- In₂Ba [Imma], (001)-plane biaxial strain: +1.5%: GGA-PBEsol (remark: without LO-TO splitting) highest zone-center phonon 141 cm-1
- Ag₂SrSiS₄ [I222]: PET-MAD-S 1.6+D3(BJ) (machine-learned potential) (remark: without LO-TO splitting) highest zone-center phonon 511 cm-1
- AlCuNiTi [F4̄3m], at 8 gigapascals: SevenNet-l3i5 (machine-learned potential) (remark: without LO-TO splitting) highest zone-center phonon 308 cm-1
- FePbF6 [R-3], on the lattice of FeSnF6: GGA-PBEsol (remark: doubtful: the cells may be in different spin or electronic states, so their differences needn't come from the stated change; without LO-TO splitting) highest zone-center phonon 582 cm-1
- Cu₂RhAu [P4/mmm]: GGA-PBEsol (remark: without LO-TO splitting) highest zone-center phonon 236 cm-1
- CuAgCl₆ [P312]: r²SCAN (remark: without LO-TO splitting) highest zone-center phonon 259 cm-1
- YB₂ (yttrium diboride) [I4/mmm]: PET-OMAD-S (machine-learned potential) (remark: without LO-TO splitting) highest zone-center phonon 1113 cm-1
- β-tin, uniaxial [001] strain of +1%: GGA-PBEsol (remark: without LO-TO splitting) highest zone-center phonon 132 cm-1 [measured: unstrained Sn (β-Sn, I41/amd): highest zone-centre phonon 132.5 cm⁻¹ (Γ5 mode, neutron scattering)]
- ZnNi₂Au [I4̄m2]: GGA-PBEsol (remark: without LO-TO splitting) highest zone-center phonon 235 cm-1
- Ag₂BeBr₄ [I4̄2m]: r²SCAN (remark: without LO-TO splitting) highest zone-center phonon 470 cm-1
- GaAs (gallium arsenide): PET-OMat-S+D3(BJ) (machine-learned potential) (remark: without LO-TO splitting) highest zone-center phonon 264 cm-1 [measured: highest zone-centre phonon 269 cm⁻¹ (far-infrared ellipsometry)]
- AlIn₃P₃Sb [Pmm2], (100)-plane biaxial strain: +3%: PET-OMat-S+D3(BJ) (machine-learned potential) (remark: without LO-TO splitting) highest zone-center phonon 363 cm-1
- ZrCuIn2 [P4/mmm]: GGA-PBEsol (remark: without LO-TO splitting) highest zone-center phonon 223 cm-1
- GaBeB [F4̄3m]: GGA-PBEsol (remark: without LO-TO splitting) highest zone-center phonon 460 cm-1
- NiAs-type MgTe [P63/mmc], -3% biaxial strain in the (11-20) plane: r²SCAN (remark: without LO-TO splitting) highest zone-center phonon 325 cm-1
- AlPt₃ [Fm3̄m], fixed Cu₃Al cell: rev-vdW-DF2 (remark: without LO-TO splitting) highest zone-center phonon 346 cm-1
- Zr2AgAl [P4/mmm], +1% uniaxial strain along [110]: PET-OMAD-S (machine-learned potential) (remark: without LO-TO splitting) highest zone-center phonon 314 cm-1
- RbHS (rubidium hydrosulfide) [Cmcm]: GGA-PBEsol (remark: without LO-TO splitting) highest zone-center phonon 2535 cm-1
- NbSi₄C₅ [I4̄]: GGA-PBEsol (remark: without LO-TO splitting) highest zone-center phonon 780 cm-1
- BiTi₂Zr₂Sb [I4mm]: GGA-PBEsol (remark: without LO-TO splitting) highest zone-center phonon 295 cm-1
- Cd₂Pb₂S₃Te [Cm], uniaxial [010] strain of +1.6%: GGA-PBEsol (remark: doubtful: this method may have relaxed the cell to another structure than the given one; without LO-TO splitting) highest zone-center phonon 228 cm-1
- Ga₃Ca₄LiN₆ [Im3̄m]: SevenNet-0 (machine-learned potential) (remark: without LO-TO splitting) highest zone-center phonon 782 cm-1
- In2Al5As6Sb [R3m], -0.75% biaxial strain in the (0001) plane: r²SCAN (remark: without LO-TO splitting) highest zone-center phonon 380 cm-1
- LuIrSi3 [I4mm]: SevenNet-0 (machine-learned potential) (remark: without LO-TO splitting) highest zone-center phonon 403 cm-1
- Hg₃S₂Se [R3m]: GGA-PBEsol (remark: without LO-TO splitting) highest zone-center phonon 275 cm-1
- MnSnS4 [P2/m], +4.5% shear strain between [010] and [001]: rVV10 (remark: without LO-TO splitting) highest zone-center phonon 321 cm-1
- NaSbSe2 [R-3m]: r²SCAN (remark: without LO-TO splitting) highest zone-center phonon 193 cm-1
- Pb₂CdS₃ [Immm], fixed MgPb₂S₃ cell: MACE-MPA-0 (machine-learned potential) (remark: without LO-TO splitting) highest zone-center phonon 223 cm-1
- BiBa₂K₂Sb [P4̄m2], ε_biax = -2.25% in the (100) plane, all other strains zero: r²SCAN (remark: without LO-TO splitting) highest zone-center phonon 134 cm-1
- 2H-tungsten ditelluride: DFT-LDA (remark: without LO-TO splitting) highest zone-center phonon 248 cm-1
- CrTa₃ [P4/mmm], (100)-plane biaxial strain: +1%: GGA-PBEsol (remark: without LO-TO splitting) highest zone-center phonon 254 cm-1
- Ga₄SrSe₇ [C2/c]: GGA-PBEsol (remark: without LO-TO splitting) highest zone-center phonon 284 cm-1